Simulation summary

We ran r2SCAN+D3(BJ) on Hf$_{2}$S$_{4}$BrCl$_{3}$ [No. 1] and found that its calculated band gap is 2.0 eV.
When VRh2Ni [P4/mmm] is calculated with PBEsol, the calculated band gap is 0.0 eV.
We ran r2SCAN+rVV10 on Zr$_{2}$TiSi$_{2}$ [No. 127] and found that its calculated band gap is 0.0 eV.
Experimentally, MgSe (zinc blende, F-43m) has a band gap of 4.05 eV (300 K). When B1 magnesium selenide is calculated with PBEsol, the calculated band gap is 1.8 eV.
We ran optPBE-vdW on CuPdPtCr [No. 22] and found that its calculated band gap is 0.0 eV.
When nickel diselenide [No. 164] is calculated with SG4, the calculated band gap is 0.0 eV.
We ran r2SCAN+D3(BJ)-ATM on Mg2Cd2STe3 [Cm] (at 1.5 GPa) and found that its calculated band gap is 1.8 eV.
When NiBaPF [No. 129] (+0.8% equibiaxial strain in (001)) is calculated with LDA, the calculated band gap is 0.0 eV.
When Mg$_{2}$PbSiBi$_{4}$ [No. 82] is calculated with HISS, the calculated band gap is 0.0 eV.
When NiCu2 [P-3m1] (+0.75% uniaxial strain along [11-20]) is calculated with SCAN, the calculated band gap is 0.0 eV.
When Al$_{2}$SeS [No. 10] is calculated with HSE06, the calculated band gap is 2.3 eV.
Measurements on unstrained WS2 (3R, R3m) find an optical gap of 2.07 eV. When rhombohedral tungsten disulfide ([11$\bar{2}$0]–[0001] shear strain: +2.25%) is calculated with HSE06+D3, the calculated band gap is 1.7 eV.
When WOCl4 [I4] (+1% biaxial strain in the (001) plane, other dimensions held) is calculated with rVV10, the calculated band gap is 1.8 eV.
We ran HSE06 on ErMg$_{3}$ [No. 225] and found that its calculated band gap is 0.0 eV.
We ran vdW-DF on Pb2LaNbO6 [I4/m] (on the lattice of Ba2LaNbO6) and found that its calculated band gap is 1.8 eV.
We ran vdW-DF2 on MgBaAsBr [No. 129] and found that its calculated band gap is 1.2 eV.
As measured, YBiO3 (defective fluorite-type cubic, Fm-3m) has a smallest direct gap of 3.6 eV (film, spectroscopic ellipsometry and optical transmission). We ran r2SCANh on YBiO3 [R-3] (at 2 GPa) and found that its calculated band gap is 3.7 eV.
We ran DD-PBE0 on Ga2SbP [P-4m2] and found that its calculated band gap is 0.6 eV.
We ran HSE06 on PbIn$_{4}$ [No. 12] and found that its calculated band gap is 0.0 eV.
We ran r²SCAN on GaPdNb$_{6}$ [No. 200] and found that its calculated band gap is 0.0 eV.
When unstrained SnS2 (4-layer polytype, P63mc) is measured, the band gap is 2.22 eV (optical absorption). When 4H-SnS2 [P63mc] (+3% biaxial strain in the (0001) plane) is calculated with DD-RSH-CAM, the calculated band gap is 2.1 eV.
When MnScAsO [No. 129] is calculated with HSE06, the calculated band gap is 0.0 eV.
We ran AM05 on scandium tantalate [No. 15] and found that its calculated band gap is 3.8 eV.
We ran HSE06 on Al$_{3}$BN$_{2}$As$_{2}$ [No. 8] and found that its calculated band gap is 0.5 eV.